DFT results

crystal  space group  system  method  remark  result  measured
Al2Ta  Pnma  neutral O at an interstitial site, Ta-rich limit, 24-atom supercell  MACE-MPA-0 (machine-learned potential)  -  E_f -2.01 eV  -
(010) SnPb3SSe3 surface  Cm  6.4 Å thick  DFT (r2SCAN)  -  conduction band minimum below the vacuum level 3.84 eV  -
PtMn  P4/mmm  V substituting for Pt, 1 in 16  DFT (PBEsol)  -  cell length a 2.721 angstrom; unit cell dimension c 3.716 angstrom; mean dopant-site bond length (CN = 12) 2.672 angstrom; volume change per atom -1.094 %  -
LiTl2TiCl6  R-3  (10-10) surface, 8.0 Å film  hybrid DFT (HSE06)  -  calculated band gap 1.88 eV  -
(110) SrHN surface  I4mm  7.9 Å thick  rev-vdW-DF2  -  conduction band minimum below the vacuum level 1.91 eV  -
LuYS3  Cmcm  -  optPBE-vdW  -  formation enthalpy -2.26 eV atom⁻¹  -
(110) Ag2RuSc3 surface  P4/mmm  9.2 Å thick  hybrid DFT (HSE06)  doubtful: it includes the strain energy of another functional's geometry  specific surface energy 1.50 J m-2  -
rock-salt NbC  Fm-3m  Se substituting for C, 1 in 16  DFT (r2SCAN)  -  substitution energy E_sub 2.12 eV  -
AgCs2As  Cmcm  -  vdW-DF2  -  volume per atom 40.4 A^3/atom  -
Al2Ir3Mn  P-3m1  Hg at the Al position, 1 in every 12 substituted  DFT (r2SCAN)  -  density of states within about 0.4 eV of the Fermi energy 0.339 states/eV per atom; spin polarization ratio near the Fermi energy 53.44 %; largest local spin magnetic moment μ_spin 3.822 Bohr magnetons  -
(100) SnS surface  I4/m  11.1 Å thick  DFT (PBEsol)  -  ionization energy 5.17 eV  SnS (Pnma): ionisation energy = 4.71 eV (single crystal, (100) face, XPS valence band edge and secondary electron cutoff)
PbCd2ZnSe4  Cm  (010) surface, 8.5 Å film  r2SCAN+SOC  doubtful: it includes the strain energy of another functional's geometry  specific surface energy 0.19 J m-2  -
ordered IrAsTe0.25Se0.75  R3  -  SCAN0  -  calculated band gap 2.68 eV  -
Zn2Ag4YSr9  P1  close dopant pair  PET-MAD-S 1.6 (machine-learned potential)  -  pair interaction energy E_int (negative values indicate attraction) -0.233 eV  -
TiHfN  P3m1  O at the N position, 1 in every 9 substituted  AM05  doubtful: it includes the strain energy of another functional's geometry  substitution energy E_sub -1.31 eV  -
LaZrGe  P4/nmm  neutral La vacancy, 24-atom cell  DFT-LDA  -  density of states within about 0.4 eV of the Fermi energy 1.186 states/eV per atom  -
(101) Ti6CSb2 surface  Fm-3m  19.1 Å thick  BEEF-vdW  -  density of states within about 0.2 eV of the Fermi energy 1.065 states/eV per atom  -
PbCdSnTe3  Imm2  (100) surface, 8.8 Å film  HSEsol+SOC  doubtful: it includes the strain energy of another functional's geometry  specific surface energy 0.30 J m-2  -
ordered NbCoSi0.75Ge0.25  P-43m  -  hybrid DFT (HSE06)  -  G_H 122.5 GPa; Young's modulus E in the Hill approximation 308.9 GPa; mixing energy relative to NbCoGe and NbCoSi in the F-43m structure 0.877 meV per atom; Poisson's ratio (Voigt–Reuss–Hill average) 0.262; aggregate compressional wave velocity V_P 7.202 km/s; aggregate shear-wave velocity V_S 4.093 km/s  -
(10-10) TiPo surface  P6_3/mmc  9.7 Å thick  N12  doubtful: it includes the strain energy of another functional's geometry  specific surface energy 0.54 J m-2  -
Zn2CuTa  P4mm  -  DFT-LDA  -  density of states within about 0.2 eV of the Fermi energy 0.408 states/eV per atom; mean carrier speed at the Fermi energy 6.360 10⁵ m/s  -
MgHg6Te7  Cm  neutral Hg interstitial, 42-atom cell, from the pure elements  optPBE-vdW  doubtful: it includes the strain energy of another functional's geometry  E_f 1.45 eV  -
Al3PdRh2Hf3  P-62m  -  r2SCAN+SOC  -  density of states within about 0.2 eV of the Fermi energy 0.430 states/eV per atom  -
CrCsTe2  R-3m  neutral Te on the Cr site, cell size N_atoms = 28  DFT (r2SCAN)  -  total magnetic moment per cell 19 Bohr magnetons; largest local spin magnetic moment μ_spin 3.427 Bohr magnetons  -